First-principles data

Compound  Space group  System  Theory  Calculated direct band gap [eV]  experiment
B3 ZnO  -  -1.5% biaxial strain in the (111) plane  GGA-PBE  0.707  unstrained ZnO (zinc blende, F-43m): band gap = 3.27 eV
1T-HfSe2  -  -  HSE  2.131  smallest direct gap = 2.02 eV (1T, reflectivity)
tetragonal perovskite PbTiO3  -  -  GW (G₀W₀@PBEsol)  4.614  -
tetragonal Ca2H2ClBr  P4mm  -3% biaxial strain in the (001) plane  GW (G₀W₀@PBE)  6.192  -